Calculated properties

formula & space group & functional & isotropic shear modulus [GPa] & isotropic Young's modulus [GPa] & isotropic Poisson's ratio & elastic constant C11 [GPa] & elastic constant C12 [GPa] & elastic constant C13 [GPa] & experiment \\
\hline
orthorhombic Ca$_2$CuO$_3$ & #71 & r2SCAN+D4 & 72.6 & 183 & 0.260 & 195 & 39.8 & 49.9 & - \\
alpha-NiS & P63/mmc & B3LYP & 44.5 & 116 & 0.300 & 169 & 67.8 & 57.2 & - \\
hexagonal ReB2 & P63/mmc & HSEsol & 310 & 731 & 0.179 & 716 & 182 & 133 & shear modulus 276 GPa (polycrystal, 300 K, resonant ultrasound spectroscopy), Young's modulus 712 GPa (polycrystal, nanoindentation), Poisson's ratio 0.21 (hexagonal ReB2 type, 295 K, resonant ultrasound spectroscopy), C11 674 GPa (hexagonal ReB2 type, 295 K, resonant ultrasound spectroscopy), C12 192 GPa (hexagonal ReB2 type, 295 K, resonant ultrasound spectroscopy), C13 185 GPa (295 K, resonant ultrasound spectroscopy) \\
rhombohedral B$_4$Fe$_3$GdO$_{12}$ & #155 & r2SCANh & 60.4 & 164 & 0.354 & 346 & 196 & 114 & - \\
xenotime O$_4$PTm & - & LAK & 73.7 & 192 & 0.305 & 303 & 34.9 & 112 & Young's modulus 162 GPa (polycrystal, 98% dense), Poisson's ratio 0.303 (polycrystal, 98% dense) \\
skutterudite As$_3$Ir & - & r2SCAN+D4 & 98.7 & 242 & 0.227 & 292 & 75.8 & 75.8 & - \\
delafossite CrO$_2$Pd & - & r2SCANh & 77.9 & 206 & 0.325 & 273 & 107 & 136 & - \\
tetragonal GdO$_4$V & #141 & r2SCAN+D4 & 48.9 & 131 & 0.341 & 248 & 46.8 & 86.6 & - \\
tetragonal BaMn$_2$P$_2$ & #139 & revPBE & 35.2 & 85.5 & 0.215 & 115 & 14.4 & 27.3 & - \\
CsCl-type TmCd & Pm-3m & LAK & 32.1 & 81.9 & 0.276 & 82.6 & 50.1 & 50.1 & - \\
monoclinic Ni$_3$Sn$_4$ & #12 & DFT-PBE & 47.7 & 123 & 0.292 & 175 & 64.2 & 60.9 & shear modulus 50 GPa (293 K, from Young's modulus and Poisson's ratio measured in compression), Young's modulus 133.3 GPa (monoclinic), Poisson's ratio 0.33 (monoclinic) \\
B1 IRb & - & MS2 & 5.41 & 13.9 & 0.286 & 26.6 & 3.0 & 3.0 & shear modulus 5 GPa, Young's modulus 13 GPa (polycrystal, 298 K), Poisson's ratio 0.303 (isotropic average of measured elastic constants), C11 25.85 GPa (rock salt, single crystal), C12 3.75 GPa (rock salt, single crystal) \\
powellite (CaMoO$_4$) & - & BEEF-vdW & 33.6 & 86.4 & 0.286 & 123 & 45.3 & 42.3 & shear modulus 40 GPa (tetragonal, single crystal, 298 K, Hill average of single-crystal constants, adiabatic, ultrasonic pulse), Young's modulus 103 GPa, Poisson's ratio 0.29, C11 144 GPa (powellite, single crystal, 298 K), C12 68.61 GPa (single crystal), C13 44.8 GPa (single crystal, 293 K) \\
zinc-blende InAs & F-43m & DFT-HSE06 & 29.9 & 76.4 & 0.279 & 83.9 & 44.4 & 44.4 & shear modulus 29.5 GPa (isotropic average of measured elastic constants), Young's modulus 74 GPa, Poisson's ratio 0.3, C11 83.29 GPa (zinc blende, 300 K), C12 45.3 GPa (single crystal, 300 K) \\
skutterudite Fe$_{4}$CeP$_{12}$ & - & DFT-r2SCAN & 145 & 339 & 0.165 & 375 & 65.6 & 65.6 & - \\
B2 AgLa & - & BLYP & 14.7 & 39.8 & 0.355 & 60.9 & 38.1 & 38.1 & C11 60.3 GPa (270 K, elastic constant measurement), C12 43.2 GPa (270 K, elastic constant measurement) \\